Computed values

With PBE, we obtain for 6R-CaSi$_2$ (space group R$\bar{3}$m) a N(E) within ~0.4 eV of E$_F$ of 0.179 states/eV per atom. Calculations on a sheet of ZrSnS2Se2 (space group P2/m) (2 layers) with PBE+D3(BJ) yield a cleaving energy of 0.39 J m-2. With PBE+D3(BJ), we obtain for a neutral vacancy on the tungsten sublattice (site 1 of 4) in W$_4$SSe$_7$ (space group P3m1) (36-atom supercell, referenced to the pure elements) (remark: doubtful) a defect formation energy of 4.87 eV. With PBEsol, we obtain for HfZrN$_2$ (space group C2/m) (remark: doubtful: it includes the strain energy of another functional's geometry) a formation enthalpy of -1.96 eV atom⁻¹. Calculations on an isolated sheet of NbWTe3S with LDA yield an enthalpy of mixing from the two-dimensional end members NbWS$_4$ and NbWTe$_4$ of the same structure type of 16.31 meV per atom. Calculations on SrCu$_4$As$_2$ (space group R$\bar{3}$m) with LDA (remark: doubtful: it includes the strain energy of another functional's geometry) yield a formation enthalpy of -0.33 eV atom⁻¹. With rev-vdW-DF2, we obtain for the (010) facet of HfTaNbC$_3$ (space group Imm2) (6.7-Å-thick slab) a N(E) within ~0.2 eV of E$_F$ of 0.277 states/eV per atom. With LDA, we obtain for the (110) facet of Pb$_2$SSe (space group P4/mmm) (6.0-Å-thick slab) an electron affinity of 3.33 eV. Calculations on AlInGaPSb$_2$ (space group C222$_1$) with PBEsol yield a G$_{VRH}$ of 30.45 GPa, an aggregate Young's modulus Y (VRH) of 77.53 GPa, a highest zone-center phonon frequency of the computed cell of 376.9 cm^-1, a mixing energy relative to In$_2$GaPSb$_2$ and Al$_2$GaPSb$_2$ in the I$\bar{4}$m2 structure of -3.020 meV per atom, a ν$_H$ of 0.273 and an empirical Vickers hardness estimate of 4.598 GPa. Calculations on a nanosheet of Pb$_3$SnO$_4$ (space group Pmm2) (2-layer slab) with LDA (remark: doubtful) yield a valence band maximum below the vacuum level of 4.99 eV. With LDA, we obtain for In$_6$P$_3$BiSb$_2$ (space group Cm) a N(E) within ~0.4 eV of E$_F$ of 0.099 states/eV per atom. With r2SCAN, we obtain for WMo$_2$C$_3$ (space group P$\bar{6}$m2) an a-axis length of 2.915 Å and a c-axis length of 8.484 Å. With LDA (VWN), we obtain for selenium-site antimony in Bi$_2$Te$_2$Se (space group R$\bar{3}$m) ((0001) biaxial strain ε$_∥$ = -1% (ordered-cell indexing), 25% Sb) a calculated gap between the highest occupied and lowest unoccupied levels of 0.000 eV. With PBEsol+D3(BJ), we obtain for CdSb (space group Pbca) (remark: doubtful: the gap is so narrow that the bands may be crossed or inverted) a calculated bandgap energy of 0.04 eV. Experimentally, CdSb (Pbca) has a band gap of 0.48 eV (orthorhombic). Calculations on the (001) facet of CdSnO$_3$ (space group Pnma) (5.6-Å-thick slab) with PBE yield an electron affinity of 5.41 eV. Calculations on sulfur-site phosphorus (site 1 of 4) in W$_3$MoS$_8$ (space group Pmm2) (on 1 of 16 sublattice sites) with PBE+D3(BJ) yield a calculated largest eigenvalue gap in the neighborhood of the Fermi level of 0.606 eV and a calculated gap between the highest occupied and lowest unoccupied levels of 0.000 eV. When Mo0.25W0.75S2 (alloy, P63/mmc) is measured, the optical gap is 1.9 eV (1 layer, reflectance contrast at room temperature).